Mg2Zn2S3Se (P3m1, No. 156); r2SCAN (remark: without LO-TO splitting); ω_max(Γ) 402 cm⁻¹
NiSnC (F-43m, No. 216); PBE; lowest zone-center optical phonon frequency (negative if imaginary) -176.9 cm⁻¹
HfTaSiGe (Pmn21); PBE; crystal density 10.95 g/cm3; average nearest-neighbor distance 2.653 Å; a-axis lattice constant 3.664 Å; b-axis length 7.790 Å; c 4.890 Å; ⟨d⟩ from the Hf site to its 11 NNs 2.935 Å
Th (Fm-3m, No. 225), started as I4/mmm; r2SCAN+rVV10; mean atomic volume 31.6 Å³ per atom; vs experiment: volume = 32.86 Å³/atom (diffraction)
W3MoS8 (P-6m2, No. 187), -3% biaxial strain in the (0001) plane; PBE; calculated VBM–CBM gap 0.90 eV; vs experiment: Mo0.25W0.75S2 (alloy, P63/mmc): optical gap = 1.9 eV (1 layer, reflectance contrast at room temperature)
Ge5Sn (I-4m2, No. 119); PBE; mean atomic volume 26.2 Å³ per atom
Al3InN4 (Cm, No. 8); r2SCAN; calculated lowest direct bandgap 2.772 eV
Ga2AsSb (P3m1), +3% biaxial strain in the (0001) plane; PBE; mean atomic volume 28.2 Å³ per atom
Rb2Cr6O13 (C2/m, No. 12); PBE+U; mean atomic volume 12.9 Å³ per atom
B19 WIr; PBE; formation energy -0.30 eV/atom
Rb4KNaAu2O2 (P4/mmm, No. 123), -3% biaxial strain in the (001) plane; HSE03 (remark: doubtful: the step to a band edge, which was taken from another method's bands, may not hold here); calculated VBM–CBM gap 0.99 eV
Nb2CN (P4/nmm); PBE; a-axis lattice constant 3.145 Å; c 8.931 Å; crystal density 7.965 g/cm3; average nearest-neighbor distance 2.207 Å
CuInC2O6 (R-3, No. 148), +1.5% biaxial strain in the (0001) plane; PBE; a-axis lattice constant 4.923 Å; c 15.82 Å; crystal density 4.476 g/cm3; average nearest-neighbor distance 1.492 Å; shortest In–neighbor distance in the first coordination shell 2.212 Å; maximum first-shell bond length around indium 2.212 Å
NaCuSe (P4/nmm, No. 129), -1% uniaxial strain along [110]; PBEsol (remark: without LO-TO splitting); ω_max(Γ) 197 cm⁻¹
Al3AsSb2 (P3m1, No. 156); PBE; a-axis lattice constant 4.294 Å; c 10.51 Å; crystal density 3.953 g/cm3; average nearest-neighbor distance 2.589 Å; shortest Sb–neighbor distance in the first coordination shell 2.656 Å; maximum first-shell bond length around antimony 2.692 Å
PbCdI4 (R-3m, No. 166); LDA; reciprocal of the direction-averaged inverse hole effective mass 0.865 m₀